First-principles data

[LDA (VWN)] MnSSe (P2/m): density of states within about 0.2 eV of the Fermi energy = 0.605 states/eV per atom, spin polarization around the Fermi energy = -25.22 %, max. atomic spin moment ms = 2.623 μ_B
[GW (G₀W₀@PBE)] fluorite CdF2, at a pressure of 4.5 GPa: calculated minimum direct energy gap = 6.498 eV [experiment: CdF2 (Fm-3m) at ambient pressure: smallest direct gap = 8.7 eV]
[rev-vdW-DF2] WSnMo2S8 (tungsten tin molybdenum sulfide) (P-6m2): ρ_calc = 5.487 g/cm³, avg. NN distance rNN = 2.459 Å, cell parameter a = 3.275 Å, unit-cell parameter c = 24.47 Å, mean Sn-site bond distance (CN = 6) = 2.525 Å
[PBE+U] CuNiO4 (copper nickel oxide), 2D sheet: density of states within about 0.2 eV of the Fermi energy = 0.345 states/eV per atom, spin polarization around the Fermi energy = 97.93 %, max. atomic spin moment ms = 0.510 μ_B
[GGA-PBE] Mg2AsBr (R-3m), (10-10)-plane biaxial strain: -1%: mean atomic volume = 23.1 A^3/atom
[PET-MAD-S 1.6 (machine-learned potential)] β-Sn3N4, (0001)-plane biaxial strain: +2% (remark: without LO-TO splitting): highest Γ-point phonon frequency = 726 cm⁻¹
[r²SCAN] vacancy-ordered double perovskite Cs2SnCl6 (Fm-3m): calculated E_gap = 3.10 eV [experiment: optical gap = 4.53 eV (powder, diffuse reflectance)]
[GGA-PBEsol] ZrSiSe (P4/nmm), keeping the ZrSiS lattice: bulk modulus = 176 GPa [experiment: ZrSiSe (tetragonal P4/nmm): bulk modulus = 80 GPa (298 K, Birch-Murnaghan fit, B0' = 16, high-pressure synchrotron XRD)]
[r²SCAN] Ba2TiSnO6 (barium titanium tin oxide) (P4/mmm), +2% strain along [001], no Poisson relaxation (remark: doubtful): harmonic mean of the directional hole effective masses = 1.178 m_e
[GGA-PBE] Pt3NiGe2Si2 (Pm), -1.2% biaxial strain in the (001) plane: mean atomic volume = 15.2 A^3/atom
[r²SCAN] Ca2NiNbO6 (calcium nickel niobium oxide) (P21/m): net magnetization = 0.10 μB/atom
[rSCAN] ScAlN2 (scandium aluminum nitride) (P3m1): mean atomic volume = 12.3 A^3/atom
[MACE-MPA-0 (machine-learned potential)] Ti4CN3 (C2/m), +1.5% biaxial strain in the (001) plane: mean atomic volume = 9.9 A^3/atom
[DFT-LDA] monoclinic InGaO3 (C2/m) (remark: doubtful): harmonic mean of the directional hole effective masses = 5.069 m_e
[r²SCAN+D3(BJ)] Sn3S2Se4 (P-3m1): conduction-band effective mass = 0.37 m_e
[MACE-MPA-0 (machine-learned potential)] LiGaC (lithium gallium carbide) (P63/mmc): Voigt–Reuss–Hill shear modulus = 21.40 GPa, VRH Young's modulus = 58.70 GPa, C11 = 216.8 GPa, C12 = 186.7 GPa, C13 = 7.74 GPa, C33 = 65.19 GPa
[GGA-PBEsol] NiCo3GeSi3 (R3), at a pressure of 7.5 GPa: mean atomic volume = 10.7 A^3/atom
[r²SCAN+D3(BJ)] GaAl2Bi3 intermetallic (P3m1): mean atomic volume = 31.9 A^3/atom
[PET-OMAD-S (machine-learned potential)] Ti3AlN4 (P3m1): C44 = 76.02 GPa, ν_VRH = 0.328, polycrystalline P-wave velocity = 8.654 km/s, S-wave velocity of the polycrystalline material = 4.378 km/s, Debye temperature ΘD from the average sound velocity = 647.2 K
[GGA-PBEsol] orthorhombic TaNi3, -3.6% [010] uniaxial strain: density of states within about 0.2 eV of the Fermi energy = 0.601 states/eV per atom
[PET-OMat-S (machine-learned potential)] ZrTi3Si2Ge2 (Pm): enthalpy of formation = -0.70 eV atom⁻¹
[GGA-PBEsol] Al6SbAs5 (P3m1): mean atomic volume = 23.9 A^3/atom
[RPBE] TiCo (Pm-3m), at 4 GPa (remark: doubtful): net magnetization = 0.43 μB/atom
[r²SCAN] Ba3Nb2SnO9 (barium niobium tin oxide) (Cmmm): density of states within about 0.4 eV of the Fermi energy = 0.227 states/eV per atom